First-principles data

Niobium substituting for germanium (Nb_{Ge}) in zinc metagermanate ilmenite (1 out of 8) was studied in r2SCAN, where its theoretical widest gap near the Fermi level equals 3.193 eV and its theoretical gap between filled and empty levels equals 0.000 eV.

Within HSE06, bismuth substituting for tellurium (Bi_{Te}) (site 1 of 3) in ordered PbSe0.375Te0.625 (P2/m) (1 out of 10) is found to have a theoretical widest gap near the Fermi level of 0.602 eV and a theoretical gap between filled and empty levels of 0.000 eV.

Cs4AuH3 (Pmmm) was studied in LDA, where its theoretical widest gap near the Fermi level equals 1.285 eV and its theoretical gap between filled and empty levels equals 1.285 eV.

Within HSE06, bromine substituting for tellurium (Br_{Te}) in CdZn2S2Te (Imm2) (1 out of 5) (remark: doubtful: a missing or small moment may come from starting with too little spin, or none) is found to have a theoretical widest gap near the Fermi level of 1.189 eV and a theoretical gap between filled and empty levels of 0.000 eV.

Within HSE06, a neutral O vacancy (4-fold site) in Sr2CrTaO6 (I4/m) (30-atom cell) (remark: not the ground state) is found to have a theoretical widest gap near the Fermi level of 1.260 eV, a theoretical gap between filled and empty levels of 1.260 eV, a net spin moment of the cell of 9 μB and a largest spin moment on one atom of 2.958 μB.

Ag4TeO4S (P213) was studied in HISS, where its theoretical widest gap near the Fermi level equals 2.040 eV and its theoretical gap between filled and empty levels equals 2.040 eV.

S substituting for O (next to 1 V) in CaV2O5 (Pmmn) (1 in 20) was studied in HSE06 (remark: not the ground state), where its theoretical widest gap near the Fermi level equals 2.680 eV, its theoretical gap between filled and empty levels equals 2.680 eV, its net spin moment of the cell equals 8 μB and its largest spin moment on one atom equals 0.928 μB.

Within SG4, AgZn2AlSe4 (I-42m) is found to have a theoretical widest gap near the Fermi level of 1.071 eV and a theoretical gap between filled and empty levels of 1.071 eV.

Dion–Jacobson CsBa2Nb3O10 was studied in HSE06, where its theoretical widest gap near the Fermi level equals 2.783 eV and its theoretical gap between filled and empty levels equals 2.783 eV. Experiment gives it an optical gap of 3.25 eV (with about 10% of Ba₃Nb₅O₁₅ in the sample, at an unstated temperature, by diffuse reflectance, on a powder).

Within HSE06+D3(BJ), a neutral gallium vacancy (V_{Ga}) (site 3 of 3) in ordered In0.125Ga0.375Al0.5Se (P3m1) (supercell size: 48 atoms) is found to have a theoretical widest gap near the Fermi level of 0.842 eV and a theoretical gap between filled and empty levels of 0.000 eV.

Within HSE06, phosphorus substituting for arsenic (P_{As}) (4-fold site) in KCd2Zn2As3 (R-3m) (1 out of 12) is found to have a theoretical widest gap near the Fermi level of 0.537 eV and a theoretical gap between filled and empty levels of 0.537 eV.

The neutral aluminum self-interstitial (Al_{i}) in CdAl2S3Se (P1) (supercell size: 35 atoms) was studied in PBEsol, where its theoretical widest gap near the Fermi level equals 0.944 eV and its theoretical gap between filled and empty levels equals 0.070 eV.

Zinc substituting for lithium (Zn_{Li}) in LiSr2SiO4F (P21/m) (1 out of 4) was studied in B1WC, where its theoretical widest gap near the Fermi level equals 3.268 eV, its theoretical gap between filled and empty levels equals 1.738 eV, its net spin moment of the cell equals 1 μB and its largest spin moment on one atom equals 0.270 μB.

Within OFR2, AlZn5SeTe5 (Aem2) (middle pair) is found to have a theoretical widest gap near the Fermi level of 0.975 eV and a theoretical gap between filled and empty levels of 0.000 eV.

ordered ZnSnP0.5Sb1.5 (C2) was studied in HSE06, where its theoretical widest gap near the Fermi level equals 0.594 eV and its theoretical gap between filled and empty levels equals 0.594 eV.

Lead substituting for bismuth (Pb_{Bi}) (site 2 of 2) in SiBi4Te7 (P-3m1) (x_Pb = 25%) was studied in HSE06, where its theoretical widest gap near the Fermi level equals 0.243 eV and its theoretical gap between filled and empty levels equals 0.000 eV.